{"compound": "SnPdNa2F8", "space_group": "P-1", "method": "DFT-HSE06", "calculated smallest valence-to-conduction band separation at the same k-point [eV]": 3.68, "calculated Eg^SOC [eV]": 3.59, "calculated minimum vertical band gap in the presence of SOC [eV]": 3.61}
{"compound": "ZnTl2RbBr5", "space_group": "I4/mcm", "method": "DFT-HSE06", "calculated smallest valence-to-conduction band separation at the same k-point [eV]": 3.81, "calculated Eg^SOC [eV]": 3.49, "calculated minimum vertical band gap in the presence of SOC [eV]": 3.49}
{"compound": "α-MgCl2", "space_group": "R-3m", "method": "DFT-HSE06", "calculated smallest valence-to-conduction band separation at the same k-point [eV]": 6.97, "calculated Eg^SOC [eV]": 6.96, "measured": "band gap = 9.2 eV"}
{"compound": "CrCuTl2Br6", "space_group": "Fm-3m", "method": "DFT-HSE06", "calculated smallest valence-to-conduction band separation at the same k-point [eV]": 2.03, "calculated Eg^SOC [eV]": 1.53}
{"compound": "RhGaCa2O5", "space_group": "Cmc2_1", "method": "DFT-HSE06", "calculated smallest valence-to-conduction band separation at the same k-point [eV]": 3.32, "calculated Eg^SOC [eV]": 3.32}
{"compound": "GaK4Cl5", "space_group": "I4/m", "method": "DFT-HSE06", "calculated smallest valence-to-conduction band separation at the same k-point [eV]": 4.46, "calculated Eg^SOC [eV]": 4.44}
{"compound": "NbCa5N5", "space_group": "Cm", "method": "DFT-HSE06", "calculated smallest valence-to-conduction band separation at the same k-point [eV]": 1.60, "calculated Eg^SOC [eV]": 1.55}
{"compound": "CsLi2Br3", "space_group": "Pbcn", "method": "DFT-HSE06", "calculated smallest valence-to-conduction band separation at the same k-point [eV]": 5.76, "calculated Eg^SOC [eV]": 5.63, "calculated minimum vertical band gap in the presence of SOC [eV]": 5.63}
{"compound": "BiLaSr2O6", "space_group": "C2/m", "method": "DFT-HSE06", "calculated smallest valence-to-conduction band separation at the same k-point [eV]": 3.72, "calculated Eg^SOC [eV]": 3.40, "calculated minimum vertical band gap in the presence of SOC [eV]": 3.76}
{"compound": "ordered Ga0.25Al0.75N", "space_group": "P-43m", "method": "GW (G₀W₀@r2SCAN)", "calculated smallest valence-to-conduction band separation at the same k-point [eV]": 5.31, "quasiparticle renormalization factor Z at the VBM": 0.79, "Z factor at the conduction band edge": 0.84, "calculated Eg^SOC [eV]": 5.29, "calculated minimum vertical band gap in the presence of SOC [eV]": 5.29, "measured": "Ga0.25Al0.75N (alloy, wurtzite, P63mc): band gap = 5.25 eV (film, 300 K, deep-UV photoluminescence); Ga0.25Al0.75N (alloy, P63mc): band gap = 5.2 eV (film, doped, 295 K, photoluminescence)"}
{"compound": "VTi2S6", "space_group": "P-1", "method": "DFT-HSE06", "calculated smallest valence-to-conduction band separation at the same k-point [eV]": 0.52}
{"compound": "C12H22N2O3S", "space_group": "Pc", "method": "DFT-HSE06", "calculated smallest valence-to-conduction band separation at the same k-point [eV]": 4.64, "calculated Eg^SOC [eV]": 4.62}